r2SCAN+D3 predicts that jalpaite (CuAg₃S₂) has a mean atomic volume of 17.5 Å3/atom. When it is measured, the volume is 18.41 Å³/atom (diffraction).

r2SCAN+D3 gives Zn₂MoO₇Te (space group P2₁) (remark: D3 may have made this false) a mean atomic volume of 13.8 Å3/atom. Experiment gives it a volume of 14.14 Å³/atom (293 K, diffraction).

AFQMC gives rhombohedral tetraboron carbide (r²SCAN-relaxed geometry) (remark: in a supercell of 15 atoms, carried to the infinite crystal by the RPA) a mean atomic volume of 7.4 Å3/atom.

PET-OMat (a learned potential that was trained on PBE), at its own relaxed structure and not DFT's predicts that B1 lithium hydride has a mean atomic volume of 8.0 Å3/atom. As measured, it has a volume of 8.45 Å³/atom (diffraction).

revPBE+D3 predicts that zircon-type ytterbium vanadate has a mean atomic volume of 13.1 Å3/atom. Experiment gives it a volume of 12.87 Å³/atom (diffraction).

DFT-PBEsol gives B1 strontium monoselenide a mean atomic volume of 29.8 Å3/atom. Experimentally, SrSe (Fm-3m) has a volume of 30.23 Å³/atom (diffraction).

PBE0 gives terbium scandate (TbScO₃) (space group Pnma) a mean atomic volume of 12.3 Å3/atom. As measured, it has a volume of 12.39 Å³/atom (diffraction).

r2SCAN+D4 predicts that trinickel disulphide (Ni₃S₂) (space group R32) has a mean atomic volume of 13.0 Å3/atom. Measurements on it find a volume of 13.60 Å³/atom (diffraction).